SnGeS3 (space group P2_1/c, #14), two-dimensional structure, 2-layer-thick film by sX-LDA → calculated energy band gap 2.01 eV; vs experiment: bulk SnGeS3 (P21/c): band gap 2.23 eV
IrN2 (space group P21/c), (001) surface, 6.9 Å film by PBEsol (remark: doubtful) → γ_surf 0.46 J m⁻²
(010)-oriented Ba2AuCu surface (space group Amm2, #38), d_slab = 9.1 Å by HSE06 (remark: doubtful) → DOS within ~0.2 eV of EF 0.681 states/eV per atom
Rb2BaSn2Se4 (space group C2/m), Sb substituting for Se (6-fold site), 1 in 12 by r2SCAN → cell parameter a 18.68 Å, lattice constant b 4.250 Å, length of lattice vector c 8.980 Å, average bond length at the dopant site (2 nearest neighbors) 2.920 Å, ΔV/V (per-atom volumes) 0.123 %
Ta2Co (space group I4/mcm, #140), Ge substitutional on Ta, 1/16 substitution by PBEsol → DOS within ~0.4 eV of EF 0.912 states/eV per atom
V2IrRh5 (space group Amm2, #38) by WC → DOS within ~0.4 eV of EF 0.707 states/eV per atom
(100)-oriented ordered Cd0.2Zn0.8S0.2Se0.8 surface (space group I-4m2, #119), d_slab = 4.0 Å by HSE06 → γ_surf 0.28 J m⁻²
(110)-oriented NiAu2Zn surface (space group P4mm, #99), d_slab = 4.0 Å by r2SCAN → work function 4.89 eV
V4MoCr3 (space group Pmmm, #47), Co substitutional on Cr (14-fold site), 1/12 substitution by PBEsol → DOS within ~0.4 eV of EF 0.843 states/eV per atom
LaSc3Al8 (space group Cm, #8), Ti substitutional on Sc (next to 12 Al, 3 La and 1 Sc), 1/9 substitution by PET-OMat-S (machine-learned potential) → substitutional energy 0.83 eV
Ba3Mg6Pt3Ag2Au (space group Fmm2, #42) by PBEsol → average distance between Ag and its 5 nearest neighbours 2.828 Å
NbMo2CrN2 (space group P4mm, #99) by PBEsol+SOC → net spin moment 0.29 Bohr magnetons per atom
Cs2PbCrCl6 (space group I4/m), Au substituting for Pb, 1 in 4 by r2SCAN → DOS within ~0.4 eV of EF 0.128 states/eV per atom, degree of spin polarisation around EF 100 %, M_tot per cell 15 Bohr magnetons, maximum local spin moment 3.657 Bohr magnetons
(11-20)-oriented Pb2CdTe3 surface (space group P-3m1, #164), d_slab = 11.1 Å by optB88-vdW → IP 4.90 eV
(100)-oriented ordered Sr0.5Ca0.5CrO4 surface (space group I-4m2, #119), d_slab = 3.7 Å by HSEsol → calculated energy band gap 4.50 eV
(100)-oriented ordered Cd0.25Hg0.5Zn0.25S surface (space group I-42m, #121), d_slab = 5.7 Å by HSE06 → nearest-neighbor distance averaged over all atoms 2.331 Å, geometric slab thickness excluding atomic radii 6.419 Å, closest atom–atom distance 2.290 Å